DFT results

Compound	Space group	System	lab value	Method	Result
NiSnSb2	P-1	-	-	r²SCAN	energy of formation -0.14 eV/atom
Hf3AlN	Cmcm	-	-	r²SCAN	energy of formation -1.05 eV/atom
Ti2O(PO4)2·2H2O	P-1	-	volume 10.96 Å³/atom (diffraction)	r2SCAN+rVV10	volume 10.7 Å³/atom
chalcopyrite MgGeP2	-	-	-	derived from r2SCAN and from AFQMC on cohesion (with the RPA's size correction)	cohesive energy per volume by AFQMC 0.161 eV/Å³
CaBPO5	P3_121	-	volume 10.65 Å³/atom (diffraction)	r²SCAN	volume 10.6 Å³/atom
VFeP	Pnma	-	-	r²SCAN	largest atomic moment 0.66 μB; magnetisation 0.00 T; size of the spin polarisation at Fermi level 0.00 %; lead of parallel spins over the best other order -7 meV per magnetic atom
ZrFe5Si3	P21/m	double counting: fixed, bands: r2scan, kelvin: 600	-	r2SCAN+DMFT at 600 K with a fixed double counting	magnetic ions' share of the states at the poorer edge of the gap by DMFT, taken as 0 if there is no gap or a wide band sets it 0.00 %; mean lasting moment of the Fe atoms by DMFT 0.80 μB
Mn2FeTaO6	R3	-	-	r2SCAN+U	density 6.59 g/cm³; energy above competing phases 29 meV/atom
Cd5OS4	P2_1	-	-	r2SCAN+rVV10	net moment 0.00 μB/atom
MnAl2O4 spinel	Fd-3m	-	-	SCAN	net moment 0.00 μB/atom
chalcopyrite ZnSiAs2	I-42d	wavelength: 445	refractive index 3.19 (chalcopyrite, at 10600 nm)	HSE06 with independent particles, at long wavelengths	long-wave refractive index by independent particles on HSE06's bands 3.09; long-wave birefringence by independent particles on HSE06's bands 0.018
Fe3CoGa	R-3m	-	-	r²SCAN	shear modulus 75 GPa; Young's modulus 195 GPa